Simulation summary

With vdW-DF-cx, we obtain for MgBr2 in P-3m1 a volume of 26.9 Å³ per atom. Calculations on beta-Nb3Br8 with HSEsol yield a volume of 26.2 Å³ per atom. Measurements on it find a volume of 25.64 Å³/atom (diffraction). Calculations on BaTiSi3O9 in P-6c2 with B3LYP yield a volume of 13.7 Å³ per atom. Experimentally, it has a volume of 13.31 Å³/atom (diffraction). With r2SCAN+D4, we obtain for CsGeB3O7 in Pna21 a volume of 13.6 Å³ per atom. Experimentally, it has a volume of 13.69 Å³/atom (293 K, diffraction).